the aluminum zinc tin oxide Al2ZnSnO6 in P-6m2 was studied in rigid-ion Morse (force field) (remark: without LO-TO splitting), where its highest zone-center phonon equals 819 cm-1. Si2N2O in Cmc2_1 (+1% uniaxial deformation along [001]) was studied in PET-OMAD-S+D3(BJ) (machine-learned potential), where its energy relative to the unstrained cell equals 1.021 meV/atom and its uniaxial stress, positive in tension equals 2.799 GPa. Within HSE06, ZrSi3O8 in P3m1 is found to have a theoretical band gap of 6.06 eV. the copper nickel fluoride CuNiF4 in Cmmm (-3% uniaxial deformation along [100]) was studied in PBE (remark: doubtful), where its volume equals 11.5 Å³/atom. Within PBEsol, intermetallic CsMgBi in P4/nmm (remark: doubtful) is found to have a mean electronic relative permittivity of 9.978 and a long-wavelength refractive index (mean over directions) of 3.159. Within PBEsol, Cs2CuScBr6 in P4/mmm is found to have a density of 4.656 g/cm³, a mean distance to the nearest neighbour of 2.806 Å, a lattice constant a of 5.249 Å, a lattice constant c of 11.05 Å and a mean distance from the Sc site to its 6 nearest neighbours of 2.614 Å. cubic ZrO2 was studied in PBEsol, where its volume equals 10.9 Å³/atom. When it is measured, the volume is 11.34 Å³/atom (diffraction). intermetallic Fe9PtPdNi in Amm2 ((100) biaxial strain, ε = -1.5%) was studied in EAM (force field), where its energy relative to the unstrained cell equals 1.200 meV/atom and its mean in-plane stress, positive in tension equals -1.206 GPa.